Compound	Symmetry	System	expt.	Theory	Remark	Result
Mn7GaN	P4mm	(001) surface	-	DFT (r2SCAN)	-	E_surf 1.3 J/m²
orthorhombic PdLu2O4	Cmce	-	-	DFT (r2SCAN)	-	formation energy -2.9 eV/atom
tetragonal Mn2ScB2	I4/mmm	(112) face	-	DFT (r2SCAN)	-	work function φ 4.5 eV
monoclinic In4Sb2S9	P2_1/m	-	-	DFT (r2SCAN)	-	electronic contribution to the dielectric constant from r2SCAN 7.67
hexagonal LuAlO3 (LuAP)	P6_3cm	(11-20) face	-	DFT (r2SCAN)	-	valence band maximum below the vacuum level 5.9 eV
triclinic ReTa8Zr7C16	P-1	-	-	DFT (PBEsol)	-	crystallographic density D_x 11.06 g/cc; energy relative to the most stable decomposition products 53 meV per atom; N(E_F) 0.24 per eV per atom
α-germanium	-	-	density 5.3 g/cm³, cohesive energy 3.89 eV per atom (with the zero-point energy taken out)	r²SCAN+rVV10	-	crystallographic density D_x 5.34 g/cc; cohesive energy 4.06 eV/atom
CaZrP2	R-3m	-	-	DFT (r2SCAN)	-	shear modulus G 59 GPa; modulus of elasticity 145 GPa
Hg2CdS3	Cc	Zn on Cd's site	-	the study of a defect in DD-RSH-CAM (with r²SCAN+rVV10's lattice and size correction)	-	donor level below the CBM (DD-RSH-CAM) 1.07 eV; DD-RSH-CAM depth of the defect's deepest level from the nearer band edge 0.12 eV
HgCd24Be7O32	Cm	-	-	hybrid DFT (HSE06)	-	formation energy -1.3 eV/atom
AgMg2AlSe4	I-42m	(001) surface	-	r²SCAN+rVV10	-	E_surf 0.8 J/m²
monoclinic CdSb2S4	C2/m	-	-	r²SCAN+rVV10	-	bulk elastic modulus 29 GPa
half-Heusler SnPtZr	-	-	-	hybrid DFT (HSE06)	-	calculated direct band gap 2.17 eV; calculated band-gap energy (incl. SOC) 1.19 eV
tetragonal OsNb2B2	P4/mnc	(111) face	-	DFT (PBEsol)	-	E_surf 3.3 J/m²
cubic AlSb (aluminum antimonide)	F-43m	(110) face	-	the study of adsorption in HSE06 (starting from r²SCAN+rVV10's structures)	-	CO adsorption energy (HSE06) -0.53 eV
monoclinic Dy5SiS5	C2/m	(010) face	-	DFT (r2SCAN)	-	NH3 adsorption energy ΔE_ads in the molecular state from r2SCAN -1.06 eV
tetragonal Zn8Ni4Mg	I4/mmm	-	-	DFT (r2SCAN)	-	net magnetic moment μ 0.0 μ_B/atom
rhombohedral alite (tricalcium silicate)	-	(11-20) face	-	DFT (r2SCAN)	from the mean of two faces 1.0 eV apart; a learned potential puts a cut that couldn't be used 0.45 J/m² lower	E_vac − E_CBM (semilocal DFT) 1.01 eV; ionisation energy I at the semilocal level 4.83 eV
(NO2)8BiSb7F48	Immm	-	-	optB86b-vdW	-	net magnetic moment μ 0.0 μ_B/atom
monoclinic Al2Cu2TeS3	C2	-	-	the study of doping limits (r²SCAN+rVV10, against HSE06's band edges)	-	n-type pinning energy below the CBM 1.06 eV; p-type Fermi-level pinning energy above the valence-band maximum 0.23 eV
In2SbTe	P4/mmm	(110) surface	-	r²SCAN+rVV10	-	work function φ 4.5 eV
monoclinic V2Ti3O9	C2/c	-	-	hybrid DFT (HSE06)	-	formation energy -3.0 eV/atom
Fe3Co3Si2	R3m	-	-	r²SCAN+rVV10	-	shear modulus G 129 GPa; modulus of elasticity 329 GPa
orthorhombic Ti63Ca	Fmm2	-	-	DFT (r2SCAN)	-	formation energy 0.0 eV/atom
monoclinic SrN3Cl	P2_1/m	-	-	hybrid DFT (HSE06)	-	calculated VBM–CBM gap 5.6 eV
monoclinic NbTa3Gd12O28	C2/m	-	-	hybrid DFT (HSE06)	-	calculated band-gap energy (incl. SOC) 4.49 eV
Pd3In2As	Cmcm	interstitial H	-	DFT (r2SCAN)	-	H–host binding energy for a single guest atom -0.59 eV; partial atomic volume of a single added H atom 2.6 Å3; change in the cell's net magnetic moment due to a single hydrogen interstitial 0.00 μ_B
orthorhombic BiSbS3	Pnma	neutral vacant Sb site	-	r²SCAN+rVV10	-	vacancy-induced change in total magnetic moment 1 μ_B
monoclinic Zn2Cd2Te3Se	C2	-	-	HSEsol	-	volume per atom 29 Å^3/atom
Hf4NiGe4	C2/m	(20-1) surface, no spin	-	DFT (PBEsol)	-	E_surf 1.6 J/m²
rhombohedral Bi2SrSe4	R-3m	-	-	r²SCAN+rVV10	-	net magnetic moment μ 0.0 μ_B/atom
trigonal AgYTe2	P3m1	-	-	r²SCAN+rVV10	-	bulk elastic modulus 49 GPa